Calculated properties

According to DFT-HSE06, the monoclinic BaScCuTe3 (001) surface in P2_1/m, monoclinic (9.2 Å thick film) has a theoretical smallest direct gap of 1.589 eV.

At the HISS level, the rhombohedral LiSnBr3 (11-20) surface in R3c, rhombohedral (14.4 Å thick film) shows a theoretical smallest direct gap of 3.854 eV.

According to DFT-HSE06, the rhombohedral Ga2Al2BAs5 (11-20) surface in R3m, rhombohedral (5.8 Å thick film) has a theoretical smallest direct gap of 0.548 eV.

According to rev-vdW-DF2, the (110) surface of KNa2Sb in Fm-3m (8.2 Å film) has a theoretical smallest direct gap of 0.179 eV. In experiments on bulk KNa2Sb (Fm-3m), the band gap is 1.0 eV.

According to HSE06+D3(BJ), a two-dimensional structure of trigonal SbTeBr in P3m1, trigonal (layer number N = 1) has a theoretical smallest direct gap of 2.361 eV and a hole mass (harmonic mean over directions) of 0.743 m_e.

According to HISS, monoclinic CoVO4 in C2/m, monoclinic has a theoretical smallest direct gap of 4.083 eV and a hole mass (harmonic mean over directions) of 3.282 m_e.

At the DFT-HSE06 level, the orthorhombic stannous sulfide (010) surface in P2_12_12_1, orthorhombic (14.8 Å thick film) shows a theoretical smallest direct gap of 1.625 eV. Experimentally, bulk SnS (alpha-SnS, orthorhombic Pnma) has a smallest direct gap of 1.3 eV (single crystal, 300 K, spectroscopic ellipsometry).

According to DFT-PBEsol, the (010) surface of Pb3SSe2 in P21/m (6.4 Å film) has a theoretical smallest direct gap of 0.787 eV.